{"compound": "D022 niobium trialuminide", "space_group": "I4/mmm", "method": "AM05", "remark": "without LO-TO splitting", "highest-frequency Γ mode without LO–TO splitting [cm^-1]": 374}
{"compound": "trigonal ZrSi₅C₆", "space_group": "P3m1", "method": "SevenNet-0 (machine-learned potential)", "remark": "without LO-TO splitting", "highest-frequency Γ mode without LO–TO splitting [cm^-1]": 847}
{"compound": "MgZn3Bi2S", "space_group": "P4/mmm", "method": "PET-MAD-S 1.6 (machine-learned potential)", "remark": "without LO-TO splitting", "highest-frequency Γ mode without LO–TO splitting [cm^-1]": 287}
{"compound": "monoclinic YScAl₄N₆", "space_group": "Cm", "method": "PET-OMAD-S (machine-learned potential)", "remark": "without LO-TO splitting", "highest-frequency Γ mode without LO–TO splitting [cm^-1]": 752}
{"compound": "tetragonal PbAl₇", "space_group": "P4/mmm", "method": "BLYP", "remark": "without LO-TO splitting", "highest-frequency Γ mode without LO–TO splitting [cm^-1]": 259}
{"compound": "CsGeBrI2", "space_group": "P4/mmm", "method": "PET-MAD-S 1.6 (machine-learned potential)", "remark": "without LO-TO splitting", "highest-frequency Γ mode without LO–TO splitting [cm^-1]": 66}
{"compound": "monoclinic LiCu₄BiO₄", "space_group": "C2", "method": "MACE-MPA-0 (machine-learned potential)", "remark": "without LO-TO splitting", "highest-frequency Γ mode without LO–TO splitting [cm^-1]": 577}
{"compound": "tetragonal zirconium silicon sulfide (ZrSiS)", "space_group": "P4/nmm", "system": "+1.2% biaxial strain in the (001) plane", "method": "MACE-MPA-0+D3(BJ) (machine-learned potential)", "remark": "without LO-TO splitting", "highest-frequency Γ mode without LO–TO splitting [cm^-1]": 341, "lab value": "unstrained ZrSiS (tetragonal PbFCl-type, P4/nmm): highest zone-centre phonon 347 cm⁻¹ (single crystal, 300 K, Raman spectroscopy)"}
{"compound": "NbAl5", "space_group": "P6322", "system": "+0.8% uniaxial strain along [0001]", "method": "PBE", "remark": "without LO-TO splitting", "highest-frequency Γ mode without LO–TO splitting [cm^-1]": 350}
{"compound": "Mn2CoPdNi4", "space_group": "Pmmm", "method": "MACE-MPA-0 (machine-learned potential)", "remark": "without LO-TO splitting", "highest-frequency Γ mode without LO–TO splitting [cm^-1]": 249}
{"compound": "orthorhombic ordered Sn₀.₅Ge₀.₅", "space_group": "Pmma", "system": "+0.75% shear strain between [100] and [010]", "method": "PBE", "remark": "without LO-TO splitting", "highest-frequency Γ mode without LO–TO splitting [cm^-1]": 219}
{"compound": "CaZrAs2Si2", "space_group": "Imm2", "method": "PET-OMat-S (machine-learned potential)", "remark": "without LO-TO splitting", "highest-frequency Γ mode without LO–TO splitting [cm^-1]": 325}
{"compound": "trigonal ZrSSe", "space_group": "P3m1", "method": "PBE+D3(BJ)", "remark": "without LO-TO splitting", "highest-frequency Γ mode without LO–TO splitting [cm^-1]": 309}
{"compound": "trigonal ScYN₂", "space_group": "P3m1", "method": "PET-MAD-S 1.6 (machine-learned potential)", "remark": "without LO-TO splitting", "highest-frequency Γ mode without LO–TO splitting [cm^-1]": 611}
{"compound": "CdPbS2", "space_group": "R3m", "method": "PBE", "remark": "without LO-TO splitting", "highest-frequency Γ mode without LO–TO splitting [cm^-1]": 263}
{"compound": "2H-molybdenum(IV) telluride", "space_group": "P6₃/mmc", "system": "-1% uniaxial strain along [11-20]", "method": "rev-vdW-DF2", "remark": "without LO-TO splitting", "highest-frequency Γ mode without LO–TO splitting [cm^-1]": 285, "lab value": "unstrained MoTe2 (P63/mmc): highest zone-centre phonon 290 cm⁻¹ (micro-Raman)"}
{"compound": "hexagonal AgInBi₂", "space_group": "P-6m2", "method": "MACE-MPA-0 (machine-learned potential)", "remark": "without LO-TO splitting", "highest-frequency Γ mode without LO–TO splitting [cm^-1]": 126}
{"compound": "dhcp aluminium", "method": "PET-MAD-S 1.6 (machine-learned potential)", "remark": "without LO-TO splitting", "highest-frequency Γ mode without LO–TO splitting [cm^-1]": 339}
{"compound": "double perovskite caesium silver indium bromide", "space_group": "Fm-3m", "system": "at 6 GPa", "method": "PET-MAD-S 1.6 (machine-learned potential)", "remark": "without LO-TO splitting", "highest-frequency Γ mode without LO–TO splitting [cm^-1]": 232}
{"compound": "boron antimonide (BSb)", "system": "sheet", "method": "r2SCAN", "remark": "without LO-TO splitting", "highest-frequency Γ mode without LO–TO splitting [cm^-1]": 725}
{"compound": "orthorhombic Ti₂N₂O", "space_group": "Cmc2₁", "method": "MACE-MPA-0 (machine-learned potential)", "remark": "without LO-TO splitting", "highest-frequency Γ mode without LO–TO splitting [cm^-1]": 743}
{"compound": "trigonal Hg₂AsCl", "space_group": "P3m1", "method": "PBE+D3(BJ)", "remark": "without LO-TO splitting", "highest-frequency Γ mode without LO–TO splitting [cm^-1]": 185}
{"compound": "tetragonal NaAlSi", "space_group": "P4/nmm", "system": "-0.5% biaxial strain in the (110) plane", "method": "PET-OMat-S (machine-learned potential)", "remark": "without LO-TO splitting", "highest-frequency Γ mode without LO–TO splitting [cm^-1]": 376}
{"compound": "orthorhombic PTaO₄", "space_group": "Cmmm", "system": "+3% uniaxial strain along [010], other dimensions held", "method": "PBEsol", "remark": "without LO-TO splitting", "highest-frequency Γ mode without LO–TO splitting [cm^-1]": 759}
{"compound": "Ge5Si3", "space_group": "P3m1", "system": "at 2 GPa", "method": "GFN1-xTB (tight binding)", "remark": "without LO-TO splitting", "highest-frequency Γ mode without LO–TO splitting [cm^-1]": 449}
{"compound": "YGaN2", "space_group": "P-4m2", "method": "SevenNet-l3i5 (machine-learned potential)", "remark": "without LO-TO splitting", "highest-frequency Γ mode without LO–TO splitting [cm^-1]": 574}
{"compound": "rhombohedral gallia (Ga₂O₃)", "space_group": "R3m", "method": "PBEsol", "remark": "without LO-TO splitting", "highest-frequency Γ mode without LO–TO splitting [cm^-1]": 692, "lab value": "Ga2O3 (β, C2/m): highest zone-centre phonon 763 cm⁻¹ (298 K, Ag(10), highest Raman-active mode)"}
{"compound": "tetragonal Pb₂HfTiO₆", "space_group": "P4mm", "method": "PBEsol+U", "remark": "without LO-TO splitting", "highest-frequency Γ mode without LO–TO splitting [cm^-1]": 771}
{"compound": "B1 indium mononitride", "method": "PET-OMat-S (machine-learned potential)", "remark": "without LO-TO splitting", "highest-frequency Γ mode without LO–TO splitting [cm^-1]": 257, "lab value": "InN (F-43m): highest zone-centre phonon 457 cm⁻¹ (film, Raman scattering)"}
{"compound": "Ba2PbTi3O9", "space_group": "P4/mmm", "method": "MACE-MPA-0+D3(BJ) (machine-learned potential)", "remark": "without LO-TO splitting", "highest-frequency Γ mode without LO–TO splitting [cm^-1]": 706}
{"compound": "WTa2", "space_group": "P-3m1", "method": "LDA", "remark": "without LO-TO splitting", "highest-frequency Γ mode without LO–TO splitting [cm^-1]": 171}
{"compound": "rhombohedral Mg₂GaIn₃O₈", "space_group": "R-3m", "method": "MACE-MPA-0 (machine-learned potential)", "remark": "without LO-TO splitting", "highest-frequency Γ mode without LO–TO splitting [cm^-1]": 594}